Computed values

Q: What does DFT-r2SCAN give for tetragonal Au₃Ti₁₀N₉ [P4mm]?
A: The atomic volume is 11.2 Å³/atom.

Task: estimate the DFT-r2SCAN result for cubic Mn₂₃B₆ [Fm3̄m].
Answer: atomic volume 11.2 Å³/atom

Task: estimate the r2SCAN+U result for monoclinic MgFeGe₂O₆ [C2/c].
Answer: atomic volume 11.2 Å³/atom

Task: estimate the r2SCAN+rVV10 result for monoclinic InGaI₃ [P2₁/c].
Answer: atomic volume 38.5 Å³/atom

Q: What does DFT-r2SCAN give for Pb3HfO8 [P2]?
A: The atomic volume is 13.3 Å³/atom.

Q: What does DFT-r2SCAN give for cubic ScTiN₂ [Fd3̄m]?
A: The atomic volume is 10.3 Å³/atom.

Task: estimate the r2SCAN+rVV10 result for BaCu2O4 [P4/mnc].
Answer: atomic volume 15.5 Å³/atom

Task: estimate the DFT-r2SCAN result for tetragonal Ti₄Al₂Po [P4/nmm].
Answer: atomic volume 18.4 Å³/atom

Task: estimate the DFT-r2SCAN result for W3Sb [P4/nmm].
Answer: atomic volume 18.7 Å³/atom

Q: What does DFT-r2SCAN give for Hf17Ge18 [P21]?
A: The atomic volume is 18.6 Å³/atom.

Task: estimate the DFT-r2SCAN result for hexagonal Zr₅CSb₃ [P6₃/mcm].
Answer: atomic volume 20.0 Å³/atom

Q: What does DFT-r2SCAN give for monoclinic Hf₁₀AuC₈S₃ [C2/m]?
A: The atomic volume is 14.8 Å³/atom.

Q: What does DFT-r2SCAN give for alpha-TbB₃O₆?
A: The atomic volume is 9.6 Å³/atom.
In experiments on it, the volume is 9.72 Å³/atom (293 K, diffraction).

Q: What does DFT-r2SCAN give for monoclinic Y₃SiTe₂ [C2/m]?
A: The atomic volume is 28.1 Å³/atom.

Q: What does DFT-r2SCAN give for BaYCuSe3 [P21/m]?
A: The atomic volume is 27.2 Å³/atom.

Task: estimate the DFT-r2SCAN result for K₂Si₄O₉ wadeite.
Answer: atomic volume 12.0 Å³/atom
Measurements on it find a volume of 12.00 Å³/atom (diffraction).

Q: What does r2SCAN+rVV10 give for Ba3NF3 [R-3]?
A: The atomic volume is 22.7 Å³/atom.

Task: estimate the DFT-r2SCAN result for monoclinic Li₄Ba₃Cu₂Ge₂SiS₁₂ [C2].
Answer: atomic volume 22.3 Å³/atom

Task: estimate the DFT-r2SCAN result for orthorhombic Tl₃VO₄ [Imm2].
Answer: atomic volume 19.7 Å³/atom

Q: What does DFT-r2SCAN give for Y2Co17 [R-3m]?
A: The atomic volume is 12.6 Å³/atom.

Q: What does DFT-r2SCAN give for trigonal Zr₃FeAl₅ [P3̄m1]?
A: The atomic volume is 17.2 Å³/atom.

Q: What does DFT-r2SCAN give for monoclinic MnAu₅In [Cm]?
A: The atomic volume is 17.9 Å³/atom.

Q: What does r2SCAN+U give for monoclinic Ni₁₆Si₇PoO₃₂ [Cm]?
A: The atomic volume is 9.8 Å³/atom.

Q: What does DFT-r2SCAN give for cubic ZnO [F4̄3m]?
A: The atomic volume is 11.8 Å³/atom.
In experiments on ZnO (P63mc), the volume is 11.90 Å³/atom (298 K, diffraction).

Task: estimate the DFT-r2SCAN result for CaIr2SiAs [P4/nmm].
Answer: atomic volume 17.4 Å³/atom

Task: estimate the DFT-r2SCAN result for triclinic Ge₁₂Si₁₂O₄₇Te [P1].
Answer: atomic volume 13.6 Å³/atom

Task: estimate the DFT-r2SCAN result for hexagonal BaSiC₃ [P6₃/mmc].
Answer: atomic volume 16.3 Å³/atom

Q: What does DFT-r2SCAN give for hexagonal Hf₂Zr₃Si₃ [P6₃/mcm]?
A: The atomic volume is 18.9 Å³/atom.

Q: What does DFT-r2SCAN give for monoclinic Bi₂CrGeO₈ [P2₁/m]?
A: The atomic volume is 15.0 Å³/atom.

Task: estimate the r2SCAN+U result for orthorhombic Na₂Ni₂Mo₃O₁₂ [Pna2₁].
Answer: atomic volume 13.3 Å³/atom

Task: estimate the DFT-r2SCAN result for rhombohedral Ag₃Al₂O₄ [R3̄m].
Answer: atomic volume 11.4 Å³/atom

Task: estimate the DFT-PBEsol result for triclinic MgAl₂Si₁₀O₂₄ [P1].
Answer: atomic volume 18.3 Å³/atom